First-principles data

Hf2Te (C2/m) by GGA-PBEsol → ΔH_f -0.50 eV/atom
GeSi3C4 (P-43m) by HSE → calculated minimum direct energy gap 2.43 eV, calculated band gap with SOC 2.41 eV
cubic barium tin oxide(100) surface (Pm-3m) by r²SCAN → surface formation energy 1.21 J/m²
Sr10Ca2Ga4Al10O32Te (I-4) by HSE → calculated band gap 2.32 eV
Sm3AsS3 (R3c) by r²SCAN+rVV10 (remark: 4f levels left out) → calculated band gap 0.98 eV
VO (vanadium monoxide) (Cmcm), (110) face, on: cation, u: V 3 by r²SCAN+U with 3 eV on V → E_ads (CO, metal/metalloid ion site) -1.15 eV
Co3Ni5 (P-6m2) by r²SCAN → density 9.23 g/cm^3, energy above the lowest-energy combination of other phases 28 meV atom⁻¹, cohesive energy of the solid 4.67 eV/atom, total DOS at the Fermi energy 0.92 per eV per atom
LiHg10Zn6RuO18 (P1) by r²SCAN → bulk modulus K 39 GPa
Zn3(BO3)2 (zinc orthoborate) (Pnnm), (011) face by r²SCAN → surface formation energy 0.58 J/m²
ordered Na0.5Li0.5GaTe2(101) surface (I-4), against: water by r²SCAN+rVV10 (remark: from the mean of two faces 0.6 eV apart) → semilocal IP 5.47 eV, CBM depth below vacuum (semi-local functional) 3.46 eV
Mg3WN4 (Pmc21) by r²SCAN+rVV10 → magnetic moment per atom 0.00 μB/atom
ZrNi3P3 (I4/mmm) by r²SCAN → volume 13.6 Å^3/atom
LiMg2Cd2AlTe6 (C2) by HSE06+D3 → ΔH_f -0.74 eV/atom
NaSc3Hf2N6 (P-3m1) by r²SCAN → calculated minimum direct energy gap 1.96 eV
HfZrGeO6 (P321) by r²SCAN → bulk modulus K 210 GPa
monocalcium aluminate-II by an estimate of Ce³⁺'s light (r²SCAN+U ΔSCF and a learned potential's force constants) → Ce(III) luminescence Stokes shift (est.) 0.40 eV, estimated FWHM of each of the two Ce³⁺ emission bands at 300 K 251 meV
CaGdTl2 (Amm2) by r²SCAN → ΔH_f -0.45 eV/atom
Nb2Mo3O14 (C2) by HSE → calculated minimum direct energy gap 4.14 eV, density 2.81 g/cm^3
BeCdSn2P4(103) surface (I-4) by r²SCAN (remark: may be polar) → surface formation energy 0.85 J/m²
Ca2SbN3 (C2/m) by r²SCAN+rVV10 → shear modulus of elasticity 100 GPa, modulus of elasticity 244 GPa
NbMoN3 (Cmcm) by GGA-PBEsol → calculated band gap 0.00 eV
V4Pt2C3 (P-3m1) by r²SCAN → density 10.70 g/cm^3, energy above the lowest-energy combination of other phases 36 meV atom⁻¹, cohesive energy of the solid 6.45 eV/atom, total DOS at the Fermi energy 0.53 per eV per atom
Hf2TaGe2(221) surface (P4/mbm) by r²SCAN → electron work function 4.06 eV
Lu2ScAlO6 (P21/c) by HSE → volume 10.9 Å^3/atom
CuB2C8N8 (C2/m) by HSE → calculated band gap 4.79 eV
Hf5SnSb3 (P63/mcm) by r²SCAN → ΔH_f -0.50 eV/atom
Ru3Al2Si (Cmmm) by r²SCAN → ΔH_f -0.76 eV/atom
HfGeO4 (hafnium germanate) (I41/a) by r²SCAN → magnetic moment per atom 0.00 μB/atom
MnV2Te3 (P63/mcm) by HSE → calculated minimum direct energy gap 1.54 eV, calculated band gap with SOC 1.38 eV
K4In2O5 (P21/c) by r²SCAN → bulk modulus K 34 GPa
Ce3CmO8 (Pm-3m) by r²SCAN → largest atomic magnetic moment 5.81 μB, net magnetization 0.00 T, E(lowest non-FM order) − E(FM) -7 meV per magnetic atom
Ag7Ga8MoTe4S12 (P1) by r²SCAN → volume 23.6 Å^3/atom